DFT results

With PBE, we obtain for monoclinic Pt9Au3Cd4 (Pm) a volume per atom of 16.9 Å3/atom. With r2SCAN, we obtain for monoclinic BaSeO3 (P2_1/m) a volume per atom of 17.5 Å3/atom. When CsSn2Br5 (I4/mcm) is measured, the volume is 34.36 Å³/atom (diffraction). Calculations on tetragonal CsSn2Br5 (I4/mcm) with r2SCAN+rVV10 yield a volume per atom of 33.8 Å3/atom. Experiment gives WIr3 (P63/mmc) a volume of 14.35 Å³/atom (diffraction). Calculations on cubic WIr3 (Pm-3m) with PBE yield a volume per atom of 14.8 Å3/atom. With r2SCAN, we obtain for rhombohedral Li2MgTi2N4 (R3m) a volume per atom of 9.7 Å3/atom. With r2SCAN, we obtain for orthorhombic V7Fe14Ga3Ge4 (Immm) a volume per atom of 12.0 Å3/atom. With r2SCAN+rVV10, we obtain for TlMgCl3 (Pnma) a volume per atom of 24.1 Å3/atom. Calculations on orthorhombic CaAuPb (Pmmn) with r2SCAN yield a volume per atom of 25.4 Å3/atom. As measured, CaGaSiH (P3m1) has a volume of 17.26 Å³/atom (diffraction). With r2SCAN+rVV10, we obtain for CaGaSiH (P3m1) a volume per atom of 16.8 Å3/atom. Calculations on orthorhombic Tl2Zn3S4 (C222) with HSE06 yield a volume per atom of 23.4 Å3/atom. Calculations on Li3CuTe2 (Ibam) with r2SCAN yield a volume per atom of 21.6 Å3/atom. With r2SCAN+U, we obtain for trigonal CsVTeO6 (P3) a volume per atom of 17.1 Å3/atom. With r2SCAN+rVV10, we obtain for LiY2Ru (Fm-3m) a volume per atom of 20.8 Å3/atom. Calculations on orthorhombic NaLuSnO4 (Pnma) with r2SCAN+rVV10 yield a volume per atom of 12.8 Å3/atom. As measured, TlCo2S2 (I4/mmm) has a volume of 18.13 Å³/atom (diffraction). Calculations on ThCr2Si2-type TlCo2S2 (I4/mmm) with r2SCAN yield a volume per atom of 18.8 Å3/atom. With r2SCAN, we obtain for hexagonal BaFe2Al9 (P6/mmm) a volume per atom of 18.1 Å3/atom. Calculations on tetragonal SmPtAgSn2 (P4/nmm) with r2SCAN yield a volume per atom of 22.7 Å3/atom. With PBE, we obtain for La2ScIn (Fm-3m) a volume per atom of 30.7 Å3/atom. Calculations on Li2Zn2(CO3)3 (R32) with r2SCAN yield a volume per atom of 9.5 Å3/atom. With PBE, we obtain for ThAl (Cmcm) a volume per atom of 26.7 Å3/atom. When LaOS (Cmce) is measured, the volume is 19.43 Å³/atom (diffraction). With r2SCAN, we obtain for orthorhombic LaOS (Cmce) a volume per atom of 19.6 Å3/atom. With r2SCAN+rVV10, we obtain for tetragonal YCuOSe (P4/nmm) a volume per atom of 16.2 Å3/atom. With r2SCAN, we obtain for orthorhombic Ba2ThO4 (Pbam) a volume per atom of 19.3 Å3/atom. As measured, CdCl2 (R-3m) has a volume of 24.94 Å³/atom (diffraction). Calculations on trigonal CdCl2 (P-31m) with r2SCAN+D4 yield a volume per atom of 24.2 Å3/atom.